DFT results

WC predicts that antifluorite Rb2Se (Fm-3m) has a volume per atom of 41 A^3/atom. In the lab, it shows a volume of 42.97 Å³/atom (diffraction).

MEAM (force field) predicts that CoNi2 (P-3m1) (applied [1-100]–[0001] shear of +2.25%) has a strain energy of 1.377 meV per atom and a shear stress τ of 1.774 GPa.

GGA-PBE gives AuSbSSe (Amm2) (under 1 GPa pressure) a near-Fermi-level density of states (DOS, window half-width ≈ 0.2 eV) of 0.236 states/eV per atom and a mean carrier speed at the Fermi energy of 8.137 10⁵ m/s.

PET-OMat-S (machine-learned potential) predicts that Co4GeSi3 (R3) has a volume per atom of 11 A^3/atom.

GGA-PBEsol gives Pb4SnS3Se2 (I4mm) (+1% uniaxial deformation along [100]) a strain energy of 0.478 meV per atom and an axial stress under uniaxial loading (tensile positive) of 0.587 GPa.

GGA-PBE gives NaLiNb2O6 (R3) a me* of 1.52 m_e.

GFN1-xTB (tight binding) gives wurtzite GaAs (P6_3mc) (lattice parameters set to AlAs values) (remark: without LO-TO splitting) a maximum zone-center phonon frequency (no LO-TO splitting) of 265 cm-1. Experiment gives GaAs (P63mc) a highest zone-centre phonon of 267 cm⁻¹ (nanostructure, Raman scattering at room temperature).

TPSS gives Heusler Ni2MnSn a volume per atom of 13 A^3/atom. When it is measured, the volume is 13.91 Å³/atom (diffraction).

r2SCAN+rVV10 gives Pb2Si2CGe3 (Cmm2) a near-Fermi-level density of states (DOS, window half-width ≈ 0.4 eV) of 0.068 states/eV per atom.

HSE gives β-Si3N4 (P63/m) (-0.8% biaxial strain in the (0001) plane) a theoretical Eg of 5.6 eV. Measurements on unstrained Si3N4 (amorphous) find a band gap of 5.0 eV (298 K).

optB88-vdW gives a 2D sheet of ZrSSe (biaxially strained in plane by +2%) a me* of 0.52 m_e.

PBE+D3(BJ) gives As (Cmce) (remark: without LO-TO splitting) a maximum zone-center phonon frequency (no LO-TO splitting) of 252 cm-1. Measurements on it find a highest zone-centre phonon of 257.9 cm⁻¹ (orthorhombic black-phosphorus type, polarised Raman spectroscopy).

SCAN gives LiZr2NiIn (Cmmm) a theoretical Eg of 0.0 eV.

AM05 predicts that InGaNAs (P3m1) (+3.6% uniaxial strain along [1-100], other dimensions held) has a density of states at the Fermi level of 0.286 states/eV per atom, a strain energy of 4.905 meV per atom and an axial stress under uniaxial loading (tensile positive) of 2.189 GPa.

r²SCAN gives rock-salt YS a volume per atom of 21 A^3/atom. As measured, it has a volume of 20.65 Å³/atom (diffraction).

GGA-PBEsol gives RbInTe2 (I4/mcm) a me* of 0.32 m_e.

LDA (VWN) gives ScNbSe4 (P-6m2) a near-Fermi-level density of states (DOS, window half-width ≈ 0.2 eV) of 1.031 states/eV per atom.

PET-OMat-S (machine-learned potential) predicts that CaZnNI (R3m) has a volume per atom of 20 A^3/atom.

r²SCAN predicts that HfTi2SiO8 (Pmmm) has an a of 2.959 Å, a b-axis length of 6.464 Å, a c lattice constant of 6.511 Å, a ρ_calc of 5.738 g/cm³, an average distance from each atom to its closest neighbor of 1.904 Å and a shortest bond length from Ti to its first coordination sphere of 1.904 Å.

vdW-DF-cx gives ordered Sn0.5Si0.5O2 (P2) a me* of 0.47 m_e.

PBE0@PBE predicts that Ga7AlP3As5 (Cm) ((001) plane strained biaxially by -1.6%) has a theoretical Eg of 2.4 eV.

RPBE gives rock-salt RbF (Fm-3m) a me* of 0.51 m_e.

SCAN gives AgAuCu2Sn4 (P3m1) a near-Fermi-level density of states (DOS, window half-width ≈ 0.2 eV) of 0.334 states/eV per atom.

GGA-PBE predicts that InAl2P3 (Cmc2_1) has a volume per atom of 22 A^3/atom.